DFT results

Al1 B2 Ga1 O7 Sr1 (space group R3, no. 146), (0001) in-plane biaxial strain of +1.5%
functional: r2SCAN
remark: without LO-TO splitting
ω_max(Γ): 1267 1/cm

B4 Ga1 N3 P2 (space group Imm2, no. 44)
functional: r2SCAN
remark: without LO-TO splitting
ω_max(Γ): 997 1/cm

Hf1 Ir1 Y1 Zn1 (space group F-43m, no. 216)
functional: PBEsol
remark: without LO-TO splitting
ω_max(Γ): 195 1/cm

Pb1 S2 Sn4 Te4 Zn1 (space group Cm, no. 8)
functional: PBEsol
remark: without LO-TO splitting
ω_max(Γ): 276 1/cm

Ti5Pt3 (space group P4/mmm)
functional: PET-OMat-S (machine-learned potential)
remark: without LO-TO splitting
ω_max(Γ): 287 1/cm

In2 Mg1 Se4 (space group Fd-3m, no. 227)
functional: r2SCAN
remark: without LO-TO splitting
ω_max(Γ): 258 1/cm

ilmenite-type MgGeO3 (space group R-3), +3% biaxial strain in the (10-10) plane
functional: MACE-MPA-0+D3(BJ) (machine-learned potential)
remark: without LO-TO splitting
ω_max(Γ): 653 1/cm
expt.: unstrained MgGeO3 (R-3): highest zone-centre phonon 722 cm⁻¹ (powder, Raman and infrared spectroscopy)

Cu2 Hf1 (space group P6/mmm, no. 191)
functional: r2SCAN
remark: without LO-TO splitting
ω_max(Γ): 242 1/cm

Al2 Cd2 O5 (space group R3m, no. 160)
functional: PBEsol
remark: without LO-TO splitting
ω_max(Γ): 675 1/cm

cubic antiperovskite Ca3GeO (space group Pm-3m, no. 221), at a pressure of 8 GPa
functional: MACE-MPA-0 (machine-learned potential)
remark: without LO-TO splitting
ω_max(Γ): 406 1/cm

Ag1 Ir2 Zn3 (space group Cmmm, no. 65)
functional: HISS
remark: without LO-TO splitting
ω_max(Γ): 233 1/cm

Al1 C1 N1 Si1 (space group P3m1, no. 156), (0001) in-plane biaxial strain of +2.4%
functional: LDA
remark: without LO-TO splitting
ω_max(Γ): 766 1/cm